DFT results

Calculations on the neutral point defect Hf(i) in Zr2TiHfO8 [I-42m, no. 121] (24-atom cell) with PBE yield a theoretical largest energy gap near the Fermi level of 2.436 eV and a theoretical occupied-unoccupied gap of 0.178 eV.

With PBEsol, we obtain for α-GeS [Pnma, no. 62] a length of lattice vector a of 10.31 Å, a b-axis length of 3.665 Å and a c-axis lattice parameter of 4.149 Å. Measurements on it find a = 10.494, b = 3.642, c = 4.305 Å (orthorhombic layered, single crystal, 300 K, single-crystal XRD, on the paper's own axes).